Within DFT (LDA), rhombohedral CrCl₃ (R-3c, No. 167) is found to have a theoretical lowest direct bandgap of 0.909 eV. In experiments on CrCl3 (monoclinic layered, C2/m), the optical gap is 3.1 eV (optical transmission).
tetragonal BeZnSn₂As₄ (I-42m, No. 121) was studied in DFT-HSE06, where its me* equals 0.13 m_0.
trigonal Zr₂TiS₂Se₄ (P3m1, No. 156) was studied in rVV10, where its volume per atom equals 23.9 Å3/atom.
tetragonal ordered Mg₀.₂Zn₀.₈Se (I-4m2, No. 119) (ε_biax = -3% in the (001) plane) was studied in DFT-r2SCAN, where its theoretical energy band gap equals 2.09 eV.
monoclinic LuO₂ (C2/m, No. 12) was studied in DFT-PBEsol, where its volume per atom equals 12.0 Å3/atom.
trigonal In₃Al₃NP₅ (P3m1, No. 156) (+0.5% uniaxial strain parallel to [1-100]) was studied in DFT-r2SCAN, where its lattice constant a equals 3.928 Å, its lattice parameter c equals 19.25 Å, its mass per unit volume equals 3.850 g/cc, its average distance from each atom to its closest neighbor equals 2.340 Å, its shortest N nearest-neighbour distance equals 2.169 Å and its longest N bond length in the first coordination shell equals 2.342 Å.
Within DFT-r2SCAN, SrMg4 (I4/m) is found to have a lattice constant a of 7.226 Å, a lattice parameter c of 5.377 Å, a mass per unit volume of 2.186 g/cc and an average distance from each atom to its closest neighbor of 3.000 Å.
Ti2MoC2Si (P-6m2) was studied in DFT-HSE06, where its near-Fermi-level density of states (DOS, window half-width ≈ 0.4 eV) equals 0.322 states/eV per atom.
Within HISS, HfPt2Ni (I4/mmm) is found to have a near-Fermi-level density of states (DOS, window half-width ≈ 0.2 eV) of 0.275 states/eV per atom and a Fermi-surface average of vF of 6.833 10⁵ m/s.
triclinic ordered TcAs₁.₅P₂.₅ (P1, No. 1) (cell parameters taken from Mn₂As₃P₅) was studied in DFT-r2SCAN (remark: without LO-TO splitting), where its highest phonon wavenumber at q = 0 (without LO–TO splitting) equals 529 1/cm.
cubic PbTiO₃ was studied in HSE12 (remark: without LO-TO splitting), where its highest phonon wavenumber at q = 0 (without LO–TO splitting) equals 494 1/cm. When PbTiO3 (tetragonal perovskite, P4mm) is measured, the highest zone-centre phonon is 626.8 cm⁻¹ (ceramic, 300 K, unpolarised Raman).
Within WC, Fe3Al2Si (P-3m1) is found to have a near-Fermi-level density of states (DOS, window half-width ≈ 0.2 eV) of 0.916 states/eV per atom, a near-EF spin polarization of -36.89 % and a maximum spin magnetic moment on a single atom of 0.377 Bohr magnetons.
Within DFT-r2SCAN, hexagonal MgCo₅ (P-62m, No. 189) (cell parameters taken from MgRh₅) (remark: doubtful: a control may not isolate what it is meant to, or may not be quite as described) is found to have a maximum spin magnetic moment on a single atom of 2.046 Bohr magnetons.
Within CHGNet 0.3.0 (machine-learned potential), rhombohedral NiGaF₆ (R-3, No. 148) is found to have a C44 of 42.34 GPa, a ν_VRH of 0.234, a longitudinal sound velocity vl (polycrystalline) of 4.318 km s⁻¹, a polycrystalline transverse sound velocity of 2.546 km s⁻¹ and a Debye characteristic temperature from elastic data of 363.0 K.
Within r2SCAN0, Cu8SeO3 (F-43m) (remark: doubtful: the cell and its end members may not have kept one structure) is found to have an E_mix (ref. Cu₂O and Cu₂Se, both Pn-3m) of 104.5 meV per atom.
hexagonal FeB (P-6m2, No. 187) (ε_biax = +1.5% in the (11-20) plane) was studied in PET-OMAD-S (machine-learned potential), where its energy relative to the unstrained structure equals 5.085 meV per atom and its average in-plane stress (σxx + σyy)/2 (tensile > 0) equals 7.149 GPa.
WMoIrAl (Pmmm) was studied in DFT-HSE06 (remark: doubtful: it includes the strain energy of another functional's geometry), where its E_f equals -0.33 eV per atom.
tetragonal KCsO (P4/nmm, No. 129) was studied in TASK (remark: doubtful), where its directionally averaged hole effective mass (harmonic mean) equals 7.346 m_0.
rhombohedral NaRhSe₂ (R-3m, No. 166) was studied in DFT-HSE06, where its volume per atom equals 20.3 Å3/atom.
monoclinic CdZn₂HgSeTe₃ (Cm, No. 8) (ε_biax = +1% in the (001) plane) was studied in r2SCAN+D3(BJ), where its theoretical lowest direct bandgap equals 0.789 eV.
Within DFT-HSE06, monoclinic YScO₄ (Cm, No. 8) (at 6 GPa) is found to have a lowest Γ-point phonon frequency excluding acoustic modes (imaginary reported as negative) of 173.6 1/cm.
rhombohedral Ag₃AuTe₂ (R32, No. 155) was studied in vdW-DF3-opt2, where its E_f equals 0.07 eV per atom.
Within DFT-HSE06, tetragonal Sc₃CoPd₂ (P4/mmm, No. 123) (remark: without LO-TO splitting) is found to have a highest phonon wavenumber at q = 0 (without LO–TO splitting) of 249 1/cm.
trigonal Ga₃NAs₂ (P3m1, No. 156) was studied in PET-OMat-S (machine-learned potential), where its volume per atom equals 19.6 Å3/atom.
Within rSCAN, D019 YAl3 (P63/mmc) (remark: doubtful: it includes the strain energy of another functional's geometry) is found to have an E_f of -0.50 eV per atom. As measured, it has a formation enthalpy of -186 kJ/mol, or -0.481 eV per atom (give or take 0.019, at 298 K, by high-temperature Calvet calorimetry).
tetragonal PbMg₄SeTe₄ (I4/mmm, No. 139) (at 6 GPa) was studied in HISS+SOC, where its theoretical energy band gap equals 0.93 eV.
PdPt7Si4 (I-42m) was studied in DFT-PBEsol, where its bulk elastic modulus equals 225 GPa.
trigonal ordered Ga₀.₆₂₅Al₀.₃₇₅As (P3m1, No. 156) was studied in DSH, where its theoretical lowest direct bandgap equals 1.902 eV.
Within SevenNet-0 (machine-learned potential), cubic MoIr₇ (Fm-3m, No. 225) is found to have a longitudinal sound velocity vl (polycrystalline) of 4.589 km s⁻¹, a polycrystalline transverse sound velocity of 1.987 km s⁻¹ and a Debye characteristic temperature from elastic data of 273.0 K.
MgCuGaSe3 (Cm) was studied in PET-MAD-S 1.6 (machine-learned potential), where its lowest Γ-point phonon frequency excluding acoustic modes (imaginary reported as negative) equals 57.91 1/cm, its direction-averaged lattice contribution to the thermal conductivity at 300 K equals 5.366 W/(m K) and its average lattice thermal conductivity of the isotopically pure crystal at 300 K equals 5.447 W/(m K).
Within DFT-HSE06, monoclinic ordered Sn₀.₁₂₅Si₀.₈₇₅ (Cm, No. 8) (ε_biax = +1.6% in the (001) plane) is found to have a theoretical energy band gap of 0.77 eV.
rhombohedral PbSi₃Ge₄ (R3m, No. 160) (ε_biax = -1.5% in the (0001) plane) was studied in DFT-r2SCAN (remark: without LO-TO splitting), where its highest phonon wavenumber at q = 0 (without LO–TO splitting) equals 396 1/cm.